Calculations on wurtzite BeTe (biaxial ε∥ = -1.5%, (0001) plane) with vdW-DF-C09 yield a ΔE vs. the undeformed cell of 6.253 meV per atom and an average in-plane normal stress (+ tensile, − compressive) of -2.284 GPa. With MS2, we obtain for H12CuSnN2O6 (P-1) (+1.5% biaxial strain in the (100) plane) (remark: doubtful) an electron effective mass of 3.89 mₑ. In the lab, unstrained CoSi (B20 cubic, P213) shows a highest zone-centre phonon of 423.4 cm⁻¹ (single crystal, 40 K, inelastic neutron scattering). With GFN1-xTB (tight binding), we obtain for FeSi-type CoSi (biaxial ε∥ = +2.4%, (001) plane) (remark: without LO-TO splitting) a highest Γ-point phonon frequency of 402 cm-1. Calculations on Ni4Co2FeMn (Pmm2) with MEAM (force field) yield a mean atomic volume of 11.3 Å³/atom. In experiments on unstrained CdSe (zincblende, F-43m), the band gap is 1.7 eV (300 K). Calculations on zinc blende CdSe (biaxial ε∥ = -1%, (001) plane) with PBEsol0 yield a calculated Eg^dir of 1.837 eV. With GFN1-xTB (tight binding), we obtain for WMo3S8 (Pmm2) (remark: doubtful: it relaxed to a cell whose proportions differ from the given one's by over 8%; without LO-TO splitting) a highest Γ-point phonon frequency of 429 cm-1. With MACE-MPA-0 (machine-learned potential), we obtain for Ni9PtRuMn (P4mm) (remark: without LO-TO splitting) a highest Γ-point phonon frequency of 239 cm-1. With GGA-PBE, we obtain for SrSnPCl (R3m) (remark: doubtful) an electron effective mass of 0.48 mₑ. With GGA-PBEsol, we obtain for Pt4CoAl3 (P3m1) (on the lattice of Rh4CoAl3) an average nearest-neighbor distance of 2.487 Å and an avg. NN distance at the Pt site (12 neighbors) of 2.694 Å. Calculations on InGaO2 (Pna21) with GGA-PBEsol yield a calculated Eg^dir of 1.331 eV. Calculations on MoVLa2N4 (P-6m2) (+3% (0001) biaxial strain, out-of-plane dimension fixed) with PET-MAD-S 1.6 (machine-learned potential) yield a ΔE vs. the undeformed cell of 26.34 meV per atom and an average in-plane normal stress (+ tensile, − compressive) of 10.54 GPa. Calculations on KLaSn2O6 (P4/mmm) (+2% uniaxial strain along [001], other dimensions held) with PBE+D3(BJ) yield an electron effective mass of 0.20 mₑ. With GGA-PBEsol, we obtain for Cr2SSe (P3m1) a density of states N(E) averaged over approximately EF ± 0.2 eV of 0.589 states/eV per atom, an average Fermi velocity of 3.143 10⁵ m/s, a near-EF spin polarization of 94.44 % and a largest atomic spin magnetic moment of 3.616 μB. With GGA-PBEsol, we obtain for HfZr5N6 (C2/m) (+1.5% uniaxial strain along [010]) a unit cell dimension a of 5.546 Å, a unit cell dimension b of 9.789 Å, a cell length c of 5.547 Å, a density ρ of 8.421 g/cc, an average nearest-neighbor distance of 2.253 Å and a shortest Zr–X distance (X in the first shell) of 2.267 Å. Calculations on B2 MgTl (Pm-3m) (+1.5% biaxial strain in the (001) plane) with AM05 yield a lowest q = 0 optical phonon frequency ν_opt (minus sign if imaginary) of 145.4 cm-1. With r2SCAN meta-GGA, we obtain for sinoite (Si2N2O) (biaxial ε∥ = -2%, (010) plane) (remark: without LO-TO splitting) a highest Γ-point phonon frequency of 1108 cm-1.